DFT results

Q: What does HSE06 give for trigonal BiKO6Te (space group P312, No. 149)?
A: The calculated lowest direct bandgap is 3.18 eV and the calculated E_gap with SO coupling is 3.11 eV.

Task: estimate the HSE06 result for monoclinic Ba8Si2Te7 (space group P2/c, No. 13).
Answer: calculated lowest direct bandgap 1.47 eV and calculated E_gap with SO coupling 1.46 eV

Q: What does HSE06 give for triclinic CaGe2O5?
A: The calculated lowest direct bandgap is 4.59 eV and the calculated E_gap with SO coupling is 4.56 eV.

Task: estimate the r2SCAN+U+rVV10 result for Ag2MnTeO6 (space group P-31c).
Answer: calculated lowest direct bandgap 0.99 eV and calculated E_gap with SO coupling 0.96 eV

Q: What does HSE06 give for tetragonal BeHgTe2 (space group I-42d, No. 122)?
A: The calculated lowest direct bandgap is 1.90 eV.

Q: What does r2SCANh give for karelianite (vanadium trioxide)?
A: The calculated lowest direct bandgap is 1.51 eV and the density is 4.96 g/cm3.
In the lab, V2O3 (R-3c) shows a density of 4.87 g/cm³ (corundum, given as specific gravity). In the lab, V2O3 (C2/c) shows a band gap of 0.6 eV (at an unstated temperature).

Task: estimate the HSE06 result for Ga2SbAs (space group Pna21).
Answer: calculated lowest direct bandgap 1.07 eV and calculated E_gap with SO coupling 0.89 eV
When GaAs0.5Sb0.5 (alloy, F-43m) is measured, the band gap is 0.81 eV.

Q: What does HSE06+D3 give for tetragonal Ga4GeSb2Te (space group I-42m, No. 121)?
A: The calculated lowest direct bandgap is 1.07 eV, the calculated E_gap with SO coupling is 0.74 eV, the density is 5.63 g/cm3 and the signed distance to the hull of all other phases (positive above) is 7 meV/atom.

Task: estimate the HSE06 result for monoclinic Ca2In3Na3O10Sr2 (space group C2/m, No. 12).
Answer: calculated lowest direct bandgap 4.12 eV and calculated E_gap with SO coupling 4.07 eV

Task: estimate the HSE06 result for monoclinic Be2CdMgS4 (space group Pc, No. 7).
Answer: calculated lowest direct bandgap 4.17 eV

Task: estimate the r2SCAN+U result for orthorhombic Cu(NO3)2 (cupric nitrate) (space group Pbca, No. 61).
Answer: calculated lowest direct bandgap 2.16 eV

Q: What does HSE06 give for monoclinic MgWO4·H2O (space group C2/c, No. 15)?
A: The calculated lowest direct bandgap is 6.48 eV and the calculated E_gap with SO coupling is 6.46 eV.

Task: estimate the HSE06 result for trigonal As2NiO6 (space group P-31m, No. 162).
Answer: calculated lowest direct bandgap 5.00 eV and calculated E_gap with SO coupling 4.61 eV

Task: estimate the HSE06 result for orthorhombic O4PtZn2 (space group Cmm2, No. 35).
Answer: calculated lowest direct bandgap 2.64 eV, calculated E_gap with SO coupling 2.68 eV, density 8.26 g/cm3 and signed distance to the hull of all other phases (positive above) 27 meV/atom

Task: estimate the HSE06+D3 result for trigonal FGaHN (space group P-3m1, No. 164).
Answer: calculated lowest direct bandgap 4.08 eV, calculated E_gap with SO coupling 4.06 eV, density 3.72 g/cm3 and signed distance to the hull of all other phases (positive above) 267 meV/atom

Q: What does HSE06 give for orthorhombic CsCuTe (space group Cmcm, No. 63)?
A: The calculated lowest direct bandgap is 2.75 eV.